Computed values

At the RPBE level, C54 TiSi2 (Fddd) (at 16 GPa) shows a mean density of states in a window of roughly ±0.2 eV centred on EF of 0.339 states/eV per atom. According to GGA-PBE, orthorhombic PtSi (Pnma) has a mean density of states in a window of roughly ±0.4 eV centred on EF of 0.252 states/eV per atom. At the GGA-PBEsol level, hexagonal ThAu₂ (P6/mmm) (under 1.5 GPa) (remark: without LO-TO splitting) shows a maximum zone-center phonon frequency (no LO-TO splitting) of 149 1/cm. According to GGA-PBE, rhombohedral Cu₂MgSi₂O₆ (R3̄) has a volumetric mass density of 3.745 g cm⁻³, an average nearest-neighbor distance of 1.730 Å, a length of lattice vector a of 5.295 Å, a c-axis length of 16.63 Å and an average nearest-neighbor distance at the 3-coordinate Cu site of 2.001 Å. According to GGA-PBE, hexagonal Li₂Co₉In₃C₄ (P6/mmm) has a formation energy from the elements of 0.07 eV/atom. At the r²SCAN level, orthorhombic TaRuRhCo (Pmmm) ([010] axis strained by +3%, remaining dimensions unchanged) shows a mean density of states in a window of roughly ±0.2 eV centred on EF of 0.850 states/eV per atom and an average Fermi velocity of 3.878 10⁵ m/s. According to RPBE, rhombohedral PtAu (R3̄m) has a mean density of states in a window of roughly ±0.2 eV centred on EF of 0.600 states/eV per atom, an average Fermi velocity of 6.254 10⁵ m/s, a GH of 46.36 GPa, a Young's modulus E in the Hill approximation of 128.1 GPa, a c11 of 276.0 GPa and a c12 of 140.5 GPa. According to LDA, rhombohedral KLiTa₂O₆ (R3m) (remark: doubtful) has a reciprocal of the direction-averaged inverse hole effective mass of 2.011 m0. According to PET-OMAD-S (machine-learned potential), tetragonal Hf₂NS (P4/mmm) has a formation energy from the elements of -1.31 eV/atom. At the MS2 level, rhombohedral Ag₃PS₃ (R3c) (with the lattice vectors of Ag₃AsS₃) shows a CBM effective mass of 0.44 m0. At the GGA-PBE level, monoclinic TiPt₇Si₅Ge₃ (Pm) shows a V/N of 16.2 Å3/atom. According to PBE+D3(BJ), rhombohedral Hf₂TiSe₆ (R3̄) (-1.2% uniaxial deformation along [112̄0]) has a length of lattice vector a of 6.307 Å, a c-axis length of 18.05 Å, a volumetric mass density of 7.092 g cm⁻³, an average nearest-neighbor distance of 2.592 Å, a shortest Ti nearest-neighbour distance of 2.571 Å and a first-shell Ti bond distance (max.) of 2.579 Å. At the GGA-PBEsol level, Heusler Rh₂MnSi shows a volumetric mass density of 9.281 g cm⁻³, an average nearest-neighbor distance of 2.560 Å, a length of lattice vector a of 5.913 Å and an average nearest-neighbor distance at the 8-coordinate Rh site of 2.560 Å. Experiment gives NiFe (P4/mmm) a volume of 11.49 Å³/atom (diffraction). At the MEAM (force field) level, orthorhombic NiFe (Pmmm) shows a V/N of 11.5 Å3/atom. According to PET-MAD-S 1.6 (machine-learned potential), rhombohedral Hf₂Si₃C₅ (R3m) has a V/N of 12.5 Å3/atom. At the GGA-PBE level, orthorhombic MnAsP₄ (Pna2₁) shows a largest on-site spin moment of 0.000 Bohr magnetons.